tetragonal Bi4Y5Se (I4/m), neutral yttrium vacancy (V_{Y}) (next to 4 Bi and 2 Se), 30-atom cell by r2SCAN → density of states within about 0.4 eV of the Fermi level 0.164 states/eV per atom
Pt2Pd4In (C2/m), (100) surface, 8.6 Å film by WC (remark: doubtful: it includes the strain energy of another functional's geometry) → surface energy 2.16 J/m²
monoclinic ordered Hf0.5Ti0.5Ge0.25Si1.75 (C2) by r2SCAN → density of states within about 0.4 eV of the Fermi level 0.311 states/eV per atom
rhombohedral lanthanum aluminate, aluminum-site tantalum (Ta_{Al}), 1 in 8 by r2SCAN (remark: doubtful: the run may have ended in a false, metastable or unconverged electronic or spin state) → calculated gap between filled and empty levels 0.000 eV
cubic InMgLi2 (Fm-3m) by r2SCAN-L → density of states within about 0.4 eV of the Fermi level 0.296 states/eV per atom
tetragonal Pt2MnTa (P4/mmm), tantalum-site niobium (Nb_{Ta}), 1 in 8 by TM → net spin moment of the cell 15.62 μB, largest spin moment on one atom 2.676 μB
Hf2VC3 (I4/mmm) by PBEsol → volume 11.2 Å³ per atom
rhombohedral Ni3Cu2Ge2 (R-3m) by r2SCAN+rVV10 → formation energy -0.14 eV per atom
hexagonal Ti2SiN (P63/mmc), neutral antisite nitrogen on the silicon sublattice (N_{Si}), 32-atom cell, from the pure elements by PBEsol → formation energy 1.35 eV
tetragonal FeNb5 (P4/mmm), iron-site nickel (Ni_{Fe}), 1 in 4 by r2SCAN → density of states within about 0.4 eV of the Fermi level 1.053 states/eV per atom, spin polarisation near the Fermi level 2.33 %, net spin moment of the cell 1.519 μB, largest spin moment on one atom 2.180 μB
Sr2Ni2SbAsN (P1) by r2SCAN → density 5.863 g/cm³, mean distance to the nearest neighbour 2.233 Å, mean distance from As to its 3 nearest neighbours 2.383 Å, mean distance from Sb to its 3 nearest neighbours 2.532 Å
CoPt3 (P4/mmm) by MEAM (force field) → volume 14.3 Å³ per atom [experiment: CoPt3 (Pm-3m): volume 14.06 Å³/atom (diffraction)]